DFT results

| Formula | Space group | System | Functional | Volume [Å³ per atom] | observed |
|---|---|---|---|---|---|
| α-CO | P213 | at 0.5 GPa | r2SCAN+D3(BJ)-ATM | 18.9 | - |
| Y2MoO6 | I-42m, tetragonal | - | PET-OMat-S (machine-learned potential) | 14.4 | Y2MoO6 (C2/c): volume = 12.70 Å³/atom (diffraction) |
| Mg3AlB8 | P6/mmm, hexagonal | - | LDA | 8.9 | - |
| monoclinic Ag2CO3 | - | - | PET-OMAD-S (machine-learned potential) | 12.2 | volume = 12.57 Å³/atom (diffraction) |